{"compound": "Pb3VMnO8", "space_group": "R3m, rhombohedral", "method": "SevenNet-0 (machine-learned potential)", "volume [Å³ per atom]": 15.3}
{"compound": "Ta5MoC3N3", "space_group": "P3m1, trigonal", "method": "DFT-PBEsol", "volume [Å³ per atom]": 10.5}
{"compound": "Ag2Ga2Se3Te", "space_group": "P3m1", "system": "on the lattice of In2Ga2Se3Te", "method": "DFT (LDA)", "density of states within about 0.2 eV of the Fermi level [states/eV per atom]": 0.666}
{"compound": "nickel(II) bromide", "space_group": "P4_2/mnm, tetragonal", "method": "PET-OMat-S (machine-learned potential)", "remark": "doubtful: it includes the strain energy of another functional's geometry", "energy of formation [eV per atom]": -0.42, "lab value": "NiBr2 (R-3m): formation enthalpy -212.1 kJ/mol (298 K)"}